Calculated properties

TiGeSi [C2/c], (001) surface, 10.9 Å slab; PET-OMAD-S (machine-learned potential); specific surface energy: 1.80 J/m²
MoVS4 [P-6m2], Sc atom occupying a vanadium lattice site (Sc_V), sublattice concentration 1/4; PBE+D3(BJ); a: 3.183 Å; c: 11.83 Å; avg. dopant–NN distance (6 neighbors): 2.479 Å; relative change in volume per atom: 2.753 %
Nb2SiN [P4/mmm]; revPBE; density of states within about 0.4 eV of the Fermi energy: 0.610 states/eV per atom
ordered Ta0.75Nb0.25 [Fm-3m]; GGA-PBE; density of states within about 0.4 eV of the Fermi energy: 1.289 states/eV per atom
InAl2N3 [Cmc2_1], (110) surface, 9.8 Å slab; r²SCAN; ionization potential: 5.53 eV
Sr2HfZrO6 [C2/m]; GGA-PBEsol; m_e*: 0.61 m₀
MgCdZnO3 [P3m1], neutral antisite Zn on the Mg sublattice (Zn_Mg), cell size N_atoms = 24; HSE06@PBE; calculated max. energy gap near E_F: 2.102 eV; calculated highest occupied to lowest unoccupied eigenvalue gap: 2.102 eV
Si6GeC5 [Pm]; GFN1-xTB (tight binding); calculated energy gap: 0.00 eV
ordered Ta0.8Nb0.2C [C2/m]; GGA-PBE; a: 10.51 Å; lattice constant b: 3.164 Å; c: 7.758 Å; ρ_calc: 12.97 g/cm3; mean distance to the closest neighbouring atom: 2.227 Å; ∠(a, c) of the conventional cell: 119.5 deg
Ca4In4Sb3As [R3m]; GGA-PBEsol; C33: 73.44 GPa; C44: 28.87 GPa; max. Γ phonon freq. (computed cell): 213.8 1/cm; mixing energy relative to CaInSb and CaInAs in the R3m structure: 4.382 meV/atom; Voigt-Reuss-Hill Poisson ratio ν_VRH: 0.248; isotropic aggregate V_P: 3.819 km s⁻¹
ordered GaP0.5Sb0.5 [P-4m2], neutral antisite P on the Sb sublattice (P_Sb), referenced to the elemental phases, 32 atoms per supercell, biaxial ε_∥ = +1% in (001); PET-OMAD-S (machine-learned potential); energy of formation: -0.52 eV
WC [Cmcm], (001) surface, 4.5 Å film; GGA-PBEsol; density of states within about 0.2 eV of the Fermi energy: 0.707 states/eV per atom
Mg4GeSiO8 [P3m1], Ag atom occupying a Mg lattice site (Ag_Mg) (site 2 of 2), 12.5% Ag doping; GGA-PBE; total spin moment per cell: 1 μB; max. atomic spin moment m_s: 0.455 μB
GaS [R-3m], sheet, 2 layers; HSE06@PBE; calculated smallest direct gap: 2.974 eV [measured: GaS (3-layer polytype, R-3m): band gap 2.55 eV (film, room-temperature photoluminescence)]
rutile SnO2 [P42/mnm], neutral O interstitial, 24-atom cell; SCAN; calculated max. energy gap near E_F: 1.582 eV; calculated highest occupied to lowest unoccupied eigenvalue gap: 1.582 eV [measured: undoped SnO2 (P42/mnm): band gap 3.5 eV (approximate)]
Ga5AlN6 [Cm], neutral N vacancy (site 6 of 6), 24-atom cell; GGA-PBEsol; calculated max. energy gap near E_F: 1.894 eV; calculated highest occupied to lowest unoccupied eigenvalue gap: 0.000 eV
Cs2SnI6 [Fm-3m], (111) surface, 20.0 Å film; GGA-PBE; CBM depth below vacuum: 5.51 eV
Fe3Sn [P6_3/mmc]; r²SCAN; density of states within about 0.4 eV of the Fermi energy: 0.515 states/eV per atom; spin polarization P close to the Fermi level: -25.78 %; max. atomic spin moment m_s: 2.598 μB [measured: ordered moment 2.27 μB (single crystal, for Fe, 2 K, SQUID saturation magnetisation per Fe)]
TiTaNbC3 [I4mm], (110) surface, 6.6 Å film; GGA-PBEsol; density of states within about 0.2 eV of the Fermi energy: 0.231 states/eV per atom
zinc silicate [Pbam]; rigid-ion Morse (force field) (remark: without LO-TO splitting); ω_max(Γ): 902 1/cm
ordered Ge0.5Si0.5O2 [P2_1/c], (001) surface, 4.7 Å slab; LAK; ionization potential: 8.76 eV
RuCoGeSi [P2_1]; r²SCAN; density of states within about 0.2 eV of the Fermi energy: 0.134 states/eV per atom; spin polarization P close to the Fermi level: 4.64 %; max. atomic spin moment m_s: 1.045 μB
MgCdTe2 [R3m], neutral Te vacancy (next to 1 Cd and 3 Mg), 28-atom cell, from the pure elements; PW91 (remark: doubtful: it includes the strain energy of another functional's geometry); energy of formation: 2.67 eV
Ag3Au3In2 [Pmm2]; GGA-PBEsol; V/N: 18.1 A^3/atom